## InGaAl4As6 (P3m1)
PBE0@PBE results
calculated smallest direct gap: 2.093 eV

## 1T-TiSSe
rev-vdW-DF2 results
bulk modulus: 38 GPa

## wurtzite InSb (P63mc), -1% biaxial strain in the (0001) plane
r2SCAN results
lowest optical phonon at the zone centre (negative if imaginary): 30.82 cm⁻¹

## trigonal La₃Fe₅GeO₁₄ (P3)
PBE+U results
largest spin moment on one atom: 4.240 μB

## trigonal HfWN (P31m)
SevenNet-0 (machine-learned potential) results
remark: without LO-TO splitting
highest zone-center phonon: 534 cm⁻¹

## 2H-gallium monoarsenide
PBEsol results
formation energy: -0.30 eV per atom
expt.: GaAs (F-43m): formation enthalpy = -71 kJ/mol (298 K)

## cubic CsRbSnCl₆ (F4̄3m)
PBE results
bulk modulus: 9 GPa

## rhombohedral Fe₂Co₃Pt₃ (R3̄m)
EAM (force field) results
shear modulus (Hill average): 75.12 GPa
Young's modulus (Hill average): 205.9 GPa
elastic constant C11: 399.6 GPa
elastic constant C12: 212.5 GPa
elastic constant C13: 184.7 GPa
elastic constant C33: 421.5 GPa

## cubic ordered In₀.₅Al₀.₅P (F4̄3m)
GFN1-xTB (tight binding) results
volume: 23.8 Å³ per atom

## MgLa2MoO6 (R-3)
r2SCAN results
calculated band gap: 0.00 eV

## hexagonal Ba₄Nb₂O₉ (P6₃/m), +2.4% biaxial strain parallel to (0001)
PBE0 results
calculated smallest direct gap: 5.911 eV

## orthorhombic In₂AlSb₃ (Imm2)
HSE06@PBE results
calculated smallest direct gap: 0.876 eV

## tetragonal Fe₂CoAu (P4/mmm)
SevenNet-l3i5 (machine-learned potential) results
remark: doubtful: it relaxed to a cell whose proportions differ from the given one's by over 8%
elastic constant C11: 189.1 GPa
elastic constant C12: 190.1 GPa
elastic constant C13: 186.2 GPa
elastic constant C33: 251.4 GPa
elastic constant C44: 98.07 GPa

## NbC (Fm-3m), on the lattice of VC
SCAN results
density of states within about 0.2 eV of the Fermi level: 0.276 states/eV per atom
mean Fermi velocity: 10.04 10⁵ m/s

## orthorhombic iron orthotantalate (F222), uniaxial strain ε = -1.6% along [100]
PET-OMat-S (machine-learned potential) results
energy relative to the unstrained cell: 2.815 meV/atom
uniaxial stress, positive in tension: -4.290 GPa

## tetragonal Cu₂HgGeTe₄ (I4̄2m), at a pressure of 4 GPa
PBEsol results
lattice constant a: 6.030 Å
lattice constant c: 11.63 Å
density: 7.150 g/cm³
mean distance to the nearest neighbour: 2.539 Å
mean distance from the Hg site to its 4 nearest neighbours: 2.767 Å
expt.: Cu2HgGeTe4 (stannite, I-42m) at ambient pressure: a = 6.114, c = 11.928 Å (300 K); Cu2HgGeTe4 (tetragonal, I-42m) at ambient pressure: density = 6.743 g/cm³ (calculated from X-ray cell)

## beta-MoGe2 (I4/mmm), +1% biaxial strain in the (001) plane
PET-MAD-S 1.6 (machine-learned potential) results
volume: 15.3 Å³ per atom
expt.: unstrained MoGe2 (Pnma): volume = 15.65 Å³/atom (diffraction)

## omega-phase titanium
PW91 results
volume: 17.1 Å³ per atom
expt.: Ti (P63/mmc): volume = 17.66 Å³/atom (diffraction)

## rhombohedral ErVC₂ (R3̄m)
r2SCAN results
magnetic moment: 0.75 μB per atom

## Pd6GeSi2 (P-62m), +1.5% uniaxial strain along [11-20], other dimensions held
PBEsol results
density of states within about 0.2 eV of the Fermi level: 0.227 states/eV per atom
energy relative to the unstrained cell: 2.391 meV/atom
uniaxial stress, positive in tension: 3.560 GPa

## orthorhombic SmCoIn (Pnma)
PBE results
volume: 20.9 Å³ per atom

## Nb5Mo3 (R32)
AM05 results
volume: 17.0 Å³ per atom

## MgSiN2 (P3m1), +1% biaxial strain in the (0001) plane
PBE results
volume: 11.3 Å³ per atom

## MgCuAl2 (Cmcm), +1.5% shear strain between [100] and [010]
PBEsol results
density of states within about 0.2 eV of the Fermi level: 0.275 states/eV per atom